First-principles data

compound  space group  theory  compression modulus [GPa]  experiment
β-bismuth oxide  -  PET-OMat-S+D3(BJ) (machine-learned potential)  29  bulk modulus 38 GPa (powder, synchrotron X-ray diffraction in a diamond anvil cell)
InGa$_6$As$_5$Sb$_2$  Imm2, no. 44  PET-MAD-S 1.6 (machine-learned potential)  57  -
ScOs$_2$  Fd-3m, no. 227  GGA-PBEsol  251  -
C$_{14}$H$_8$O$_2$  P2$_1$/c, no. 14  PET-OMAD-S+D3(BJ) (machine-learned potential)  11  -